First-principles data

Calculations on orthorhombic AlB₄Ti₃ (Pmmm) with HSE yield a theoretical bandgap of 0.00 eV.
With GGA-PBEsol, we obtain for orthorhombic Cu₃S₂Te₂V (Cmm2) an atomic volume of 21.5 Å³ per atom.
Calculations on HRhS2 (Pmn21) with RPA@r2SCAN yield an E_form of -0.44 eV per atom.
Calculations on orthorhombic InMg₂Ru₃ (Cmmm) with r²SCAN yield an E_form of 0.17 eV per atom.
Calculations on tetragonal MgSe₅Zn₄ (I4̄m2) (-3% biaxial strain in the (001) plane) with PET-MAD-S 1.6 (machine-learned potential) yield a strain-induced change in total energy of 10.39 meV/atom and a ⟨σ∥⟩ (tension positive) of -2.443 GPa.
Calculations on B1 GaN with PET-OMAD-S (machine-learned potential) yield an isotropic average of the lattice thermal conductivity tensor at room temperature of 10.54 W m⁻¹ K⁻¹ and an average lattice thermal conductivity of the isotopically pure crystal at room temperature of 10.60 W m⁻¹ K⁻¹. In the lab, GaN (wurtzite, P63mc) shows a thermal conductivity of 2.25 W/(cm K), or 225 W/(m K) (300 K).
With Stillinger-Weber (force field), we obtain for orthorhombic Hg₅S₂Te₃ (Imm2) (remark: without LO-TO splitting) an ω_max(Γ) of 334 cm-1.
With HSE, we obtain for hexagonal AgAlS₂ (P6₃/mmc) a theoretical lowest direct band-gap energy E_dir of 2.886 eV. Experimentally, AgAlS2 (I-42d) has a band gap of 3.19 eV (the energy of the direct band-edge exciton, at 300 K, by thermoreflectance spectroscopy, on a single crystal).
With DFT-LDA, we obtain for cubic CdGaSc₂ (Fm3̄m) an electronic density of states near the Fermi level (within about 0.2 eV) of 0.808 states/eV per atom and an average vF of 2.561 10⁵ m/s.
With PET-OMat-S (machine-learned potential), we obtain for orthorhombic BrCa₃Cl₅ (Amm2) an atomic volume of 25.4 Å³ per atom.
Calculations on rhombohedral InNSc (R3̄m) with GGA-PBEsol yield an elastic stiffness c33 of 49.25 GPa, an elastic stiffness c44 of 9.24 GPa, an isotropically averaged Drude plasma energy of 5.095 eV, an in-plane Drude plasma frequency of 5.515 eV, a c-axis Drude plasma frequency of 4.128 eV and a direction-averaged resistivity scaling figure of merit (ρ0λ) of 16.51 10⁻¹⁶ Ω m².
Calculations on hexagonal Te₄VW (P6̄m2) with r2SCAN+rVV10 (remark: without LO-TO splitting) yield an ω_max(Γ) of 306 cm-1.